Computed values

We ran r²SCAN+rVV10 on ZrY2GeTe6 [Fdd2, #43] and found that its magnetic moment per atom is 0.00 Bohr magnetons per atom.

When MgGe2VO6 [R-3, #148] is calculated with r²SCAN+U, the ρ is 5.30 g cm⁻³ and the energy relative to the most stable decomposition products is 44 meV per atom.

We ran r2SCAN on the manganese iron titanium nitride Mn3FeTiN4 [Cmm2, #35] (remark: the magnetic order is undecided) and found that its largest atomic magnetic moment is 3.32 μ_B and its magnetisation μ0M is 0.00 T.

We ran r²SCAN+rVV10 on the indium tin sulfide In2Sn2S5 [P21/m, #11] and found that its ρ is 4.87 g cm⁻³, its energy relative to the most stable decomposition products is 56 meV per atom and its E_coh is 3.67 eV atom⁻¹.

When Ti2Rb4NH2OF15 [P1, #1] (start: r²SCAN) is calculated with G0W0@r²SCAN, the lowest direct Eg^QP (G0W0 from r2SCAN) is 6.90 eV.

We ran r²SCAN+rVV10 on the hafnium fluoride HfF4 [P21/c, #14] and found that its volume is 11.6 A^3/atom. Experimentally, HfF4 (C2/c) has a volume of 11.89 Å³/atom (diffraction).

We ran r2SCAN on the copper germanide Cu3Ge [Fm-3m, #225] and found that its magnetic moment per atom is 0.00 Bohr magnetons per atom.

When CoSbO6P [P1, #1] is calculated with r²SCAN+U+rVV10, the magnetic moment per atom is 0.00 Bohr magnetons per atom.

When Mg2Ge2Te3 [R-3m, #166] (start: HSE06) is calculated with G0W0@HSE06 with spin-orbit coupling, the classification margin from one-shot GW is 0.33 eV.

When TiW2O7 [Pc] is calculated with r²SCAN+U+rVV10, the magnetic moment per atom is 0.00 Bohr magnetons per atom.

When the (210) facet of iridium tungsten oxide Ir2WO6 [P42/mnm, #136] is calculated with r2SCAN, the surface energy is 1.70 J/m².

When AlB2-type CrB2 is calculated with PBEsol, the volume is 7.5 A^3/atom. Experiment gives it a volume of 7.82 Å³/atom (diffraction).

When CaB4 [P4/mbm] is calculated with r2SCAN, the K0 is 149 GPa.

When BeCN2 [I-42d] is calculated with r²SCAN+rVV10, the E_f is -0.57 eV atom⁻¹.

When the lanthanum cobalt germanide LaCo4Ge6 [I-42m, #121] is calculated with r2SCAN, the E_f is -0.26 eV atom⁻¹.

When the (100) surface of As2Se2S [C2/m] is calculated with r²SCAN+rVV10, the IP is 5.36 eV.

We ran r2SCAN on the Ho-Ti-Sn compound HoTi3Sn [I4/mmm, #139] (remark: 4f moments left out; the magnetic order is undecided) and found that its largest atomic magnetic moment is 0.65 μ_B, its magnetisation μ0M is 0.14 T and its magnitude of the spin polarization at the Fermi level is 6 %.

When the vanadium tungsten sulfide VWS8 [P1, #1] is calculated with r²SCAN+D4, the E_f is -0.55 eV atom⁻¹.

When FeAl2Sb3 [P3m1] is calculated with r2SCAN, the E_f is 0.01 eV atom⁻¹.

When Rb4NaGeO3N2H3 [P-1, #2] is calculated with DD-r²SCANH with spin-orbit coupling, the theoretical energy band gap is 4.94 eV.

We ran r2SCAN on the gold aluminum silicide AuAl5Si4 [Cmcm, #63] and found that its ρ is 3.96 g cm⁻³, its energy relative to the most stable decomposition products is 135 meV per atom, its E_coh is 4.02 eV atom⁻¹ and its D(EF) is 0.26 per eV per atom.

We ran r2SCAN on Be2InSi2N5 [Pna21] and found that its E_f is -1.06 eV atom⁻¹.

When CaCl2O8 [P-3, #147] is calculated with r2SCAN, the volume is 15.9 A^3/atom. In the lab, CaCl2O8 (Pbca) shows a volume of 13.46 Å³/atom (295 K, diffraction).

We ran r²SCAN+rVV10 on SbAs [Pmna, #53] and found that its ρ is 5.96 g cm⁻³, its energy relative to the most stable decomposition products is 39 meV per atom, its E_coh is 2.90 eV atom⁻¹ and its D(EF) is 0.10 per eV per atom. When SbAs (allemontite, R-3m) is measured, the density is 6.277 g/cm³ (X-ray cell).

We ran r2SCAN on the barium manganese oxide BaMnO2 [C2/c, #15] and found that its largest atomic magnetic moment is 3.60 μ_B, its magnetisation μ0M is 0.00 T and its energy of the lowest non-ferromagnetic order relative to the ferromagnetic state is -72 meV per magnetic atom.

When the potassium calcium telluride K2CaTe2 [Ibam, #72] is calculated with r²SCAN+rVV10, the G is 6 GPa and the Young's modulus is 16 GPa.

When the palladium indium arsenide Pd3InAs3 [Pmn21, #31] is calculated with r²SCAN+rVV10, the magnetic moment per atom is 0.00 Bohr magnetons per atom.

We ran r2SCAN on SnCuCa2GeAs [R3m, #160] and found that its energy released on N2 uptake is 1.54 eV per molecule and its first-step gravimetric N2 capacity is 6.8 %.

We ran r2SCAN on the Ba-La-Ga compound BaLa5Ga3 [Pnma, #62] (no spin) and found that its volume is 32.3 A^3/atom.

When the Ta-Mo-Fe-Al compound TaMoFe4Al2 [P4/mmm, #123] is calculated with r2SCAN, the K0 is 153 GPa.

We ran r2SCAN on the (10-10) surface of Cs3(TeO3)Cl [P3m1] and found that its surface energy is 0.07 J/m².

We ran r2SCAN on In5AlO4 [P2/m] and found that its theoretical energy band gap is 0.00 eV.